Formula & Space group & System & Method & Remark & Result & measured \\
\hline
Cd3 Hg4 S1 Te6 & R3m, no. 160 & - & mBEEF & doubtful: it includes the strain energy of another functional's geometry & formation energy per atom -0.38 eV atom⁻¹ & - \\
hcp Mg & P63/mmc & +2% biaxial strain in the (0001) plane & r²SCAN & doubtful: the k-mesh, or the interpolation on it, may be too coarse & mean atomic volume 23.2 Å³/atom & unstrained Mg (P63/mmc): volume 23.24 Å³/atom (diffraction) \\
Ga1 Ge1 Hf4 Si2 & P$\bar{6}$m2, no. 187 & - & rSCAN & - & mean density of states in a window of roughly ±0.2 eV centred on E$_F$ 0.428 states/eV per atom & - \\
Cu1 O6 Pb2 W1 & C2/m, no. 12 & - & r²SCAN & - & ρ 9.845 g/cc; nearest-neighbor distance averaged over all atoms 2.056 angstrom; lattice constant a 9.518 angstrom; b lattice parameter 5.739 angstrom; lattice parameter c 5.878 angstrom; β (conventional cell) 127.2 deg & - \\
chalcopyrite CuGaS$_2$ & - & uniaxial strain ∥ [100]: +1.5% & r²SCAN & - & conduction-band effective mass 0.17 m_0 & unstrained CuGaS2 (I-42d): electron mass 0.13 m_e (phase-shift-difference) \\
C20H14N2O2 & P-1 & - & rVV10 & - & mean atomic volume 9.2 Å³/atom & volume 9.74 Å³/atom (293 K, diffraction) \\
Ga5PAs4 & R-3m & - & PET-OMAD-S (machine-learned potential) & - & lowest optical-branch frequency at the BZ center (negative for an imaginary mode) 48.38 cm^-1 & - \\
Be3ZnTe3S & Ima2 & - & r²SCAN & - & conduction-band effective mass 0.28 m_0 & - \\
Bi2 Na1 O12 Ti4 Tl1 & Amm2, no. 38 & - & HSE & - & ρ 6.314 g/cc; nearest-neighbor distance averaged over all atoms 1.951 angstrom; lattice constant a 7.563 angstrom; b lattice parameter 7.534 angstrom; lattice parameter c 9.498 angstrom; average Tl-site bond length (12 nearest neighbors) 2.991 angstrom & - \\
Be1 Hg3 Te4 & I$\bar{4}$2m, no. 121 & - & GGA-PBEsol & - & lattice constant a 6.276 angstrom; lattice parameter c 12.49 angstrom; ρ 7.570 g/cc; nearest-neighbor distance averaged over all atoms 2.582 angstrom & - \\
O4 V1 W1 & Pmn2$_1$, no. 31 & - & GGA-PBEsol & - & incompressibility 103 GPa & - \\
Be1 Cd1 O4 Sn1 & P$\bar{4}$2$_1$m, no. 113 & - & PBE0 & - & computed band gap 2.73 eV & - \\
La4AsP2Se & P2/m & - & MACE-MPA-0 (machine-learned potential) & - & mean atomic volume 28.4 Å³/atom & - \\
ordered Sb$_2$Se$_{0.5}$Te$_{2.5}$ & Imm2, no. 44 & - & HSE & doubtful: it includes the strain energy of another functional's geometry & formation energy per atom 0.06 eV atom⁻¹ & - \\
Ba3 Ga1 O1 & Pm$\bar{3}$m, no. 221 & - & MACE-MPA-0 (machine-learned potential) & - & incompressibility 31 GPa & - \\
NbWCu2Al4 & C222 & C222 order & PET-OMAD-S (machine-learned potential) & - & incompressibility 140 GPa & - \\
Ge1 S1 Se3 Sn1 & P2$_1$/m, no. 11 & - & optPBE-vdW & - & mean atomic volume 25.3 Å³/atom & - \\
Co3 Mn2 Sn1 & P$\bar{3}$m1, no. 164 & - & SCAN & - & magnetic moment per atom 1.55 Bohr magnetons per atom & - \\
P4 Si1 Sn1 Zn2 & I$\bar{4}$, no. 82 & - & HSE & without LO-TO splitting & highest optical phonon frequency at Γ 470 cm^-1 & - \\
Al7 Co1 Cu4 & Cmm2, no. 35 & P = 16 GPa & GGA-PBEsol & - & mean atomic volume 12.4 Å³/atom & - \\
Cs1 O2 Yb1 & R$\bar{3}$m, no. 166 & - & mBJ & 4f levels left out & directionally averaged hole effective mass (harmonic mean) 1.323 m_0 & - \\
IrCu11 & C2/m & - & HSE & - & mean atomic volume 12.2 Å³/atom & - \\
Fe1 Ni4 Pd3 & Immm, no. 71 & - & r²SCAN & - & magnetic moment per atom 0.93 Bohr magnetons per atom & - \\
F6 Sn1 Sr1 & R$\bar{3}$m, no. 166 & - & r²SCAN & doubtful: the cell is unstable against strain in DFT & arithmetic mean of the Voigt and Reuss shear moduli 16.34 GPa; aggregate Young's modulus Y (VRH) 45.21 GPa; elastic constant C$_{11}$ 88.81 GPa; elastic constant C$_{12}$ 68.79 GPa; elastic constant C$_{13}$ 34.34 GPa; elastic constant C$_{33}$ 130.8 GPa & - \\
AuIn2SnBi & P3m1 & -1.5% biaxial strain in the (0001) plane & HSE & - & mean density of states in a window of roughly ±0.2 eV centred on E$_F$ 0.409 states/eV per atom & - \\
Mg2 Ni1 O4 & Cmmm, no. 65 & - & GGA-PBEsol & - & mean atomic volume 10.0 Å³/atom & - \\
Co3 O12 Sr1 V4 & Im$\bar{3}$, no. 204 & fixed CaCo$_3$V$_4$O$_{12}$ cell & HSE & doubtful: the run may have ended in a false, metastable or unconverged electronic or spin state & magnetic moment per atom 0.35 Bohr magnetons per atom & - \\
Ag1 Co4 Ti3 & P3m1, no. 156 & - & PET-OMat-S (machine-learned potential) & without LO-TO splitting & highest optical phonon frequency at Γ 247 cm^-1 & - \\
In2 Sb1 Sc2 Te3 & Imm2, no. 44 & - & PET-OMat-S (machine-learned potential) & - & incompressibility 41 GPa & - \\
W3ReMn8 & P3m1 & - & OFR2 & - & formation energy per atom -0.10 eV atom⁻¹ & - \\
In1 La2 Te1 & R$\bar{3}$m, no. 166 & - & SCAN+rVV10 & - & formation energy per atom -1.15 eV atom⁻¹ & - \\
Bi2 Fe1 O6 Ti1 & R$\bar{3}$, no. 148 & -3% (0001) biaxial strain & r²SCAN & - & strain perpendicular to the (0001) plane 2.286 % & - \\